Computed values

Compound; Space group; Case; Method; Calculated bandgap energy [eV]; lab value
Sc2S3; R-3c; +1.6% biaxial strain in the (11-20) plane, other dimensions held; HSE; 2.62; unstrained Sc2S3 (Fddd): band gap = 2.53 eV (powder, diffuse reflection spectroscopy)